Compound  Symmetry  System  Method  Remark  Result  experiment
Ca₄AuCu  #97  +2% biaxial strain in the (001) plane  DFT (PBEsol)  -  lowest ω_opt(Γ) (< 0 if imaginary) -50.26 cm⁻¹  -
BeZn₄Se₄Te  #44  -  r2SCAN meta-GGA  -  ΔE_f -0.77 eV atom⁻¹  -
Ta₃Ni  #223  -  r2SCAN meta-GGA  without LO-TO splitting  maximum zone-center phonon frequency (no LO-TO splitting) 274 cm⁻¹  -
VMoIrCu  #47  -  PET-OMat-S (machine-learned potential)  -  Hill-averaged shear modulus G_H 108.9 GPa; Hill-averaged Young's modulus 281.3 GPa; Poisson's ratio from the Hill-averaged bulk and shear moduli 0.292; isotropic aggregate V_P 5.522 km s⁻¹; S-wave velocity of the polycrystalline material 2.993 km s⁻¹; elastic Debye temperature θ_D 415.0 K  -
Ga₂Al₂PN₃  #156  -  PET-MAD-S 1.6 (machine-learned potential)  -  lowest ω_opt(Γ) (< 0 if imaginary) 101.2 cm⁻¹  -
SiO2  I-42d  -  GAM  -  V/N 15.1 Å3/atom  SiO2 (P3221): volume 12.56 Å³/atom (diffraction)
Lu5InWO12  P1  -  r2SCAN meta-GGA  doubtful  direction-averaged hole mass m_h (harmonic mean) 2.184 m_e  -
Ba₂SrCaCd  #123  -  r2SCAN-L  -  theoretical bandgap 0.00 eV  -